DFT results

Formula  Space group  Case  Method  Calculated band gap [eV]  observed
Sn$_{4}$CdCs$_{2}$  Imm2, no. 44  -  HSE  1.3  -
BaSbO$_{2}$Cl  Cmcm, no. 63  -  DD-r2SCANH with spin-orbit coupling  5.0  -
Pd$_{2}$Na  P6/mmm, no. 191  -  r²SCAN  0.0  -
cadmium mercury thiocyanate  I$\bar{4}$, no. 82  -  DD-r2SCANH with spin-orbit coupling  4.8  band gap = 3.27 eV
lithium sodium carbonate  P$\bar{6}$2m, no. 189  -  HSE06+D3  6.4  -
Mg2NF  I41/amd  -  HSE  3.6  -
CsLi(N3)2  I-42d  -  G0W0 with spin-orbit coupling  8.2  -
NaSbBr$_{2}$F$_{2}$  P$\bar{1}$, no. 2  -  r²SCAN  3.5  -
PbLaAgCl6  P3  -  HSE  5.0  -
AlKGe  P$\bar{6}$m2, no. 187  -  r²SCAN  0.5  -
SrLi$_{2}$Na$_{2}$P$_{2}$  R$\bar{3}$m, no. 166  -  HSE  1.8  -
Na$_{2}$Sb  P$\bar{6}$2m, no. 189  -  r²SCAN  0.0  -
Zn$_{2}$CuLi  P4/mmm, no. 123  -  r²SCAN  0.0  -
AgI  P3m1  -  HSE  2.3  AgI (phase not stated): band gap = 2.9 eV (approximate)
Cs$_{3}$PO$_{2}$S$_{2}$  Pnma, no. 62  -  HSE  4.6  -
ZrRbS$_{2}$F  P2$_{1}$/m, no. 11  -  HSE  2.6  -
NbGaPb$_{2}$O$_{6}$  R3m, no. 160  -  HSE  3.5  -
TaTiInO$_{6}$  P4$_{2}$nm, no. 102  -  evGW0  4.4  -
CdInBr3  Pnma  -  HSE  2.7  -
Ti$_{4}$La$_{4}$SrO$_{15}$  P3c1, no. 158  -  r²SCAN  3.4  Ti4La4SrO15 (P-3c1): band gap = 3.82 eV (powder, diffuse reflectance onset)
PtMg$_{2}$O$_{4}$  Imma, no. 74  -  r²SCAN  1.5  -
Sr2BiTaO6  Cmc21  -  DD-r2SCANH with spin-orbit coupling  5.0  -
cesium sodium bismuth chloride  I4/m, no. 87  -  HSE  4.7  Cs2NaBiCl6 (Fm-3m): optical gap = 3.1 eV (powder, diffuse reflectance)
In$_{4}$Au$_{4}$K  I4/m, no. 87  -  r2SCAN+rVV10  0.0  -
CaHSeI  Pnma, no. 62  -  G0W0 with spin-orbit coupling  5.8  -
MgHf3S6  C2/m  -  GGA-PBEsol  0.0  -
AuTcSc$_{2}$  P4/mmm, no. 123  -  r²SCAN  0.0  -
AgNa$_{2}$As  Cmcm, no. 63  -  HSE  1.2  -
cesium dititanate  R$\bar{3}$m, no. 166  -  HSE  4.8  -
MnP-type WP  Pnma  no spin  r²SCAN  0.0  WP (B31, Pnma): band gap = 0 eV (a metal, no gap)
TlSeH  P2$_{1}$/m, no. 11  -  G0W0 with spin-orbit coupling  1.7  -
TaCsB$_{2}$O$_{6}$  Pmn2$_{1}$, no. 31  -  HSE  5.0  -